Computed values

We ran TM on Zn-site Cu (Cu(Zn)) (site 3 of 4) in ordered Hg0.375Zn0.625Te (space group Cm) (site fraction 1/10) and found that its calculated largest eigenvalue gap in the neighborhood of the Fermi level is 0.441 eV and its calculated E_LUMO − E_HOMO is 0.000 eV.
We ran HSE12 on F-site Cl (Cl(F)) in RbBaRhF6 (space group F-43m) (with 16.7% chlorine) and found that its calculated largest eigenvalue gap in the neighborhood of the Fermi level is 4.768 eV and its calculated E_LUMO − E_HOMO is 4.768 eV.
When a neutral Se-on-Ni antisite in a sheet of NiSe2 (36-atom cell) is calculated with HSE06, the calculated largest eigenvalue gap in the neighborhood of the Fermi level is 0.607 eV and the calculated E_LUMO − E_HOMO is 0.607 eV.
When Li substituting for Ag in AgAlO2 (space group P63/mmc) (1 in 8) is calculated with TPSSh, the calculated largest eigenvalue gap in the neighborhood of the Fermi level is 2.619 eV and the calculated E_LUMO − E_HOMO is 2.619 eV. As measured, undoped AgAlO2 (Pna21) has a band gap of 2.95 eV (powder).
When In-site Pb (Pb(In)) (site 1 of 2) in CdIn2S2Se2 (space group C2) (site fraction 1/10) is calculated with HSE06, the calculated largest eigenvalue gap in the neighborhood of the Fermi level is 0.685 eV, the calculated E_LUMO − E_HOMO is 0.589 eV, the total magnetization of the cell is 1 μ_B and the maximum site-projected spin moment is 0.180 μ_B. In experiments on undoped CdIn2S2Se2 (phase not stated), the band gap is 1.95 eV (298 K).
We ran PBEsol+D3(BJ) on In3Al3As4Sb2 (space group C222) and found that its calculated largest eigenvalue gap in the neighborhood of the Fermi level is 0.404 eV and its calculated E_LUMO − E_HOMO is 0.404 eV.
We ran HSE06 on Sr3AsSb (space group Pmmn) and found that its calculated largest eigenvalue gap in the neighborhood of the Fermi level is 1.445 eV and its calculated E_LUMO − E_HOMO is 1.445 eV.
We ran HSE06 on ZrO2 (space group C2/m) and found that its calculated largest eigenvalue gap in the neighborhood of the Fermi level is 5.732 eV and its calculated E_LUMO − E_HOMO is 5.732 eV. Experiment gives ZrO2 (phase not stated) a band gap of 5.8 eV (indirect).
When a neutral vacant Se site (Va(Se)) in Cs2Mn3Se4 (space group Ibam) (supercell size: 36 atoms) is calculated with HISS (remark: not the ground state), the calculated largest eigenvalue gap in the neighborhood of the Fermi level is 1.948 eV, the calculated E_LUMO − E_HOMO is 1.948 eV, the total magnetization of the cell is 60 μ_B and the maximum site-projected spin moment is 4.667 μ_B.
When Si-site Li (Li(Si)) (site 1 of 2) in coesite (SiO2) (space group C2/c) (site fraction 1/8) is calculated with DD-r2SCANH (remark: doubtful), the calculated largest eigenvalue gap in the neighborhood of the Fermi level is 4.279 eV. Experimentally, undoped SiO2 (α-quartz, P3121) has a band gap of 8.9 eV.
When BaScCuTe3 (space group Cmcm) is calculated with HSE06, the calculated largest eigenvalue gap in the neighborhood of the Fermi level is 0.887 eV and the calculated E_LUMO − E_HOMO is 0.887 eV.
When AgBiW2O8 (space group C2/m) is calculated with r2SCAN+D3(BJ), the calculated largest eigenvalue gap in the neighborhood of the Fermi level is 2.917 eV and the calculated E_LUMO − E_HOMO is 2.917 eV.
We ran r2SCAN+D3(BJ)-ATM on BaLaCuS2Se (space group Cmcm) and found that its calculated largest eigenvalue gap in the neighborhood of the Fermi level is 1.554 eV and its calculated E_LUMO − E_HOMO is 1.554 eV.
We ran GGA-PBEsol on Nb-site Gd (Gd(Nb)) in trigonal LiNbO3 (site fraction 1/8) and found that its calculated largest eigenvalue gap in the neighborhood of the Fermi level is 3.095 eV and its calculated E_LUMO − E_HOMO is 0.000 eV. Experimentally, undoped LiNbO3 (R3c) has an optical gap of 3.91 eV (UV absorption edge at an absorption coefficient of 20 cm-1).
We ran mBEEF on a neutral Li-on-S antisite (Li(S)) in Li2SO4 (space group Cmcm) (supercell size: 42 atoms) and found that its calculated largest eigenvalue gap in the neighborhood of the Fermi level is 3.770 eV and its calculated E_LUMO − E_HOMO is 1.373 eV.
We ran HSE03 on K3In2Br5 (space group I4/mmm) and found that its calculated largest eigenvalue gap in the neighborhood of the Fermi level is 2.263 eV and its calculated E_LUMO − E_HOMO is 2.263 eV.
We ran r2SCAN50 on a neutral vacant O site (Va(O)) (site 3 of 3) in double perovskite LiLa2MoO6 (supercell size: 40 atoms) (remark: doubtful) and found that its calculated largest eigenvalue gap in the neighborhood of the Fermi level is 4.520 eV.
When P-site As (As(P)) in skutterudite IrP3 (space group Im-3) (site fraction 1/24) is calculated with HSE06, the calculated largest eigenvalue gap in the neighborhood of the Fermi level is 0.652 eV and the calculated E_LUMO − E_HOMO is 0.652 eV.
We ran SCAN0 on a neutral Sb-on-As antisite (site 5 of 6) in Ga7As6Sb (space group Cm) (42-atom cell) and found that its calculated largest eigenvalue gap in the neighborhood of the Fermi level is 1.239 eV and its calculated E_LUMO − E_HOMO is 1.239 eV.
When Co substituting for Te in gamma-TeO2 (space group P212121) (1 in 8) is calculated with DSH, the calculated largest eigenvalue gap in the neighborhood of the Fermi level is 2.470 eV, the calculated E_LUMO − E_HOMO is 2.470 eV, the total magnetization of the cell is 5 μ_B and the maximum site-projected spin moment is 3.287 μ_B. In experiments on undoped TeO2 (amorphous), the optical gap is 3.44 eV.
When P-site Si (Si(P)) in KMoPO5Cl (space group P4/nmm) (site fraction 1/4) is calculated with HSE06, the calculated largest eigenvalue gap in the neighborhood of the Fermi level is 2.072 eV, the calculated E_LUMO − E_HOMO is 0.176 eV and the total magnetization of the cell is 3 μ_B.
When neutral interstitial O (O(i)) in NaBe4As3 (space group R-3m) (supercell size: 32 atoms) is calculated with B1WC, the calculated largest eigenvalue gap in the neighborhood of the Fermi level is 1.447 eV and the calculated E_LUMO − E_HOMO is 1.447 eV.
When a 2D form of CuSO4 is calculated with HSEsol (remark: doubtful), the calculated largest eigenvalue gap in the neighborhood of the Fermi level is 3.368 eV.
When Mg2Al4Si5O18 (space group Cccm) is calculated with evGW0@r2SCAN, the calculated largest eigenvalue gap in the neighborhood of the Fermi level is 8.260 eV and the calculated E_LUMO − E_HOMO is 8.260 eV.
When neutral interstitial F (F(i)) in RaMn2O3 (space group C2/m) (supercell size: 36 atoms) is calculated with HSE06, the calculated largest eigenvalue gap in the neighborhood of the Fermi level is 2.486 eV, the calculated E_LUMO − E_HOMO is 2.486 eV, the total magnetization of the cell is 1 μ_B and the maximum site-projected spin moment is 4.302 μ_B.
We ran HSE06 on B-site Al (Al(B)) (site 2 of 2) in β-HgB4O7 (site fraction 1/16) and found that its calculated largest eigenvalue gap in the neighborhood of the Fermi level is 3.727 eV and its calculated E_LUMO − E_HOMO is 3.464 eV.
When Ge-site Al (Al(Ge)) (site 2 of 3) in TiGe3O8 (space group Pmmm) (site fraction 1/9) is calculated with GGA-PBEsol, the calculated largest eigenvalue gap in the neighborhood of the Fermi level is 1.319 eV and the calculated E_LUMO − E_HOMO is 0.000 eV.
When a neutral S-on-Se antisite (S(Se)) in ordered PbSnS1.5Se0.5 (space group P4mm) (supercell size: 32 atoms) is calculated with HISS (remark: doubtful: the cells may differ in a second way, such as a distortion that only some of them made, so their differences needn't come from the stated change), the calculated largest eigenvalue gap in the neighborhood of the Fermi level is 0.908 eV.
We ran HSE06 on a neutral P vacancy in Al7P2As5 (space group Imm2) (28-atom cell) and found that its calculated largest eigenvalue gap in the neighborhood of the Fermi level is 0.739 eV, its calculated E_LUMO − E_HOMO is 0.410 eV, its total magnetization of the cell is 1 μ_B and its maximum site-projected spin moment is 0.096 μ_B.
When P substituting for S (next to 2 Cd and 2 Hg) in Cd2HgZnS4 (space group P-4m2) (1 in 16) is calculated with HSE06 (remark: doubtful: differences from other cells or methods may come from unequal k-meshes, smearings or other settings), the calculated largest eigenvalue gap in the neighborhood of the Fermi level is 0.988 eV, the total magnetization of the cell is 1 μ_B and the maximum site-projected spin moment is 0.232 μ_B.
When Bi-site Pb (Pb(Bi)) in Cs3Bi2Cl9 (space group P321) (site fraction 1/4) is calculated with TASK, the calculated largest eigenvalue gap in the neighborhood of the Fermi level is 3.614 eV and the calculated E_LUMO − E_HOMO is 0.240 eV. Experiment gives undoped Cs3Bi2Cl9 (Pnma) an optical gap of 3.28 eV (spectroscopic ellipsometry).
We ran HSE06 on N-site P (P(N)) (next to 4 Ga) in ordered In0.6Ga0.4N (space group I-4m2) (site fraction 1/25) and found that its calculated largest eigenvalue gap in the neighborhood of the Fermi level is 1.013 eV and its calculated E_LUMO − E_HOMO is 1.013 eV.